barium stannate (BaSnO$_3$) (space group No. 62) | DFT-r2SCAN | gap slope with pressure 23.0 meV/GPa | calculated gap slope with log volume -1.31 eV | calculated least direct gap slope with log volume -1.54 eV | hydrostatic bulk modulus 56.7 GPa [experiment: BaSnO3 (Pm-3m): bulk modulus = 145.87 GPa (ceramic, 298 K, 95% dense, derived from measured E and G)]
AgCoF$_3$ (space group No. 12) | r²SCAN+U | gap slope with pressure -7.8 meV/GPa | calculated gap slope with log volume 0.46 eV | log moment slope with log volume 0.04 | hydrostatic bulk modulus 58.3 GPa
3R-molybdenum ditelluride | r²SCAN+rVV10 | gap slope with pressure -104 meV/GPa | calculated gap slope with log volume 3.30 eV | calculated least direct gap slope with log volume -0.80 eV | hydrostatic bulk modulus 31.8 GPa [experiment: MoTe2 (P63/mmc): bulk modulus = 39.41 GPa (powder, synchrotron X-ray diffraction in a diamond anvil cell)]
cesium hexafluoroniobate (CsNbF$_6$) (space group No. 148) | DFT-r2SCAN | gap slope with pressure -7.9 meV/GPa | calculated gap slope with log volume 0.11 eV | calculated least direct gap slope with log volume 0.26 eV | hydrostatic bulk modulus 14.0 GPa
Au$_3$NbTe$_2$Se$_2$ (space group No. 35) | r²SCAN+rVV10 | gap slope with pressure 65.0 meV/GPa | calculated gap slope with log volume -2.30 eV | calculated least direct gap slope with log volume 0.25 eV | hydrostatic bulk modulus 35.4 GPa
C$_{12}$H$_{15}$N$_3$O (space group No. 2) | r²SCAN+rVV10 | gap slope with pressure -88.0 meV/GPa | calculated gap slope with log volume 1.05 eV | calculated least direct gap slope with log volume 1.11 eV | hydrostatic bulk modulus 11.9 GPa
MgMn$_5$FeO$_{12}$ (space group No. 1) | r²SCAN+U+rVV10 | gap slope with pressure -11.0 meV/GPa | calculated gap slope with log volume 0.73 eV | log moment slope with log volume 0.14 | hydrostatic bulk modulus 65.8 GPa
MgZrIrIn (space group No. 216) | DFT-r2SCAN | gap slope with pressure 15.0 meV/GPa | calculated gap slope with log volume -2.10 eV | calculated least direct gap slope with log volume -2.52 eV | hydrostatic bulk modulus 140 GPa
MgNi4CoO8 (space group P-1) | r²SCAN+U | gap slope with pressure -13.5 meV/GPa | calculated gap slope with log volume 2.07 eV | calculated least direct gap slope with log volume 4.11 eV | log moment slope with log volume 0.31 | hydrostatic bulk modulus 154 GPa
MgCd4O5 (space group I4/m) | DFT-r2SCAN | gap slope with pressure 17.7 meV/GPa | calculated gap slope with log volume -2.64 eV | calculated least direct gap slope with log volume -4.00 eV | hydrostatic bulk modulus 149 GPa
Li$_2$BeSiS$_4$ (space group No. 82) | DFT-r2SCAN | gap slope with pressure -56.5 meV/GPa | calculated gap slope with log volume 3.06 eV | calculated least direct gap slope with log volume 3.06 eV | hydrostatic bulk modulus 54.2 GPa
bismuth diselenide (BiSe$_2$) (space group No. 12) | r²SCAN+rVV10 | gap slope with pressure -69.1 meV/GPa | calculated gap slope with log volume 1.32 eV | calculated least direct gap slope with log volume 3.79 eV | hydrostatic bulk modulus 19.1 GPa